WZ AlAs by DFT-PBEsol => volume 23 Å³/atom; vs lab value: AlAs (F-43m): volume 22.67 Å³/atom (diffraction)